Calculations on matlockite-type barium bromide fluoride with r2SCAN+rVV10 yield a volume of 24.9 Å³/atom. As measured, it has a volume of 25.20 Å³/atom (diffraction).
With DFT (r2SCAN), we obtain for stibiocolumbite (NbSbO4) a volume of 13.6 Å³/atom. In the lab, it shows a volume of 13.47 Å³/atom (diffraction).
With DFT (r2SCAN), we obtain for Na4ReN3 [Cc] a volume of 16.3 Å³/atom.
With DFT (r2SCAN), we obtain for lithium strontium nitride (Li4SrN2) [I41/amd] a volume of 13.8 Å³/atom.
Calculations on Cd4OF6 [P42/nmc] with DFT (r2SCAN) yield a volume of 13.9 Å³/atom. Experimentally, Cd4OF6 (P42/nmc) has a volume of 13.82 Å³/atom (293 K, diffraction).
With r2SCAN+rVV10, we obtain for mercury cadmium telluride (HgCd2Te3) [Cmc21] a volume of 34.7 Å³/atom.
With DFT (r2SCAN), we obtain for dipotassium yttrium pentafluoride (K2YF5) [Pnma] a volume of 15.9 Å³/atom. In experiments on it, the volume is 16.20 Å³/atom (293 K, diffraction).
Calculations on LiIn(IO3)4 [P-1] with r2SCAN+rVV10 yield a volume of 14.8 Å³/atom.
Calculations on potassium beryllium iodide (K2BeI4) [P21/m] with r2SCAN+rVV10 yield a volume of 37.8 Å³/atom.
Calculations on silver titanium fluoride (AgTiF5) [Immm] with DFT (r2SCAN) yield a volume of 15.8 Å³/atom.
Calculations on barium bismuth oxide (Ba4Bi3O10) [I4/mmm] with DFT (r2SCAN) yield a volume of 17.4 Å³/atom.
With DFT (r2SCAN), we obtain for Er2SiO4S [Cmce] a volume of 13.8 Å³/atom.